When YAlO3 (Pnma) is measured, a = 5.32 Å (powder XRD, on the paper's own axes). Calculations on orthorhombic YAlO₃ (Pnma) with vdW-DF3-opt2 yield a lattice parameter a of 5.335 angstrom, a cell length b of 7.394 angstrom and a unit cell dimension c of 5.188 angstrom.